2H-SiC [P63mc], +1.5% biaxial strain in the (0001) plane by EDIP (force field) -> average volume per atom 10.6 Å³/atom; vs experimental value: unstrained SiC (P63mc): volume 10.34 Å³/atom (diffraction)
MnFePdNi9 [Amm2] by PBEsol -> average volume per atom 11.0 Å³/atom
TaAlAs$_{2}$I$_{2}$ [Pm, No. 6], pressure: 1 GPa by PET-MAD-S 1.6+D3(BJ) (machine-learned potential) -> average volume per atom 25.9 Å³/atom
Bi$_{2}$SbGaTe$_{6}$ [Cm, No. 8], +1.5% (100) biaxial strain by rev-vdW-DF2 -> average volume per atom 32.9 Å³/atom
CdZnSSe [P3m1] by PBE+D3(BJ) -> average volume per atom 23.8 Å³/atom
Zr2CN [C2/c] by SevenNet-0 (machine-learned potential) -> average volume per atom 12.8 Å³/atom
Ta2O5 [Cmmm], +1.2% biaxial strain in the (010) plane by PET-MAD-S 1.6 (machine-learned potential) -> average volume per atom 14.0 Å³/atom; vs experimental value: unstrained Ta2O5 (Pmmm): volume 12.73 Å³/atom (diffraction)
trigonal IrTe$_{2}$, -0.75% (11-20) biaxial strain by rev-vdW-DF2 -> average volume per atom 25.5 Å³/atom; vs experimental value: unstrained IrTe2 (C2): volume 23.77 Å³/atom (100 K, diffraction)
tin lead germanide (SnPb$_{4}$Ge$_{5}$) [I-4, No. 82] by AM05 -> average volume per atom 31.9 Å³/atom
pyrite-type MgTe$_{2}$, +0.75% (111) biaxial strain by PBE -> average volume per atom 30.2 Å³/atom; vs experimental value: unstrained MgTe2 (Pa-3): volume 28.89 Å³/atom (diffraction)
indium gallium aluminum nitride (InGa$_{3}$Al$_{4}$N$_{8}$) [Cm, No. 8], [001] axis strained uniaxially by +0.5% by r2SCAN -> average volume per atom 11.4 Å³/atom
AlBAs$_{2}$ [Amm2, No. 38] by PBE+D3(BJ) -> average volume per atom 17.7 Å³/atom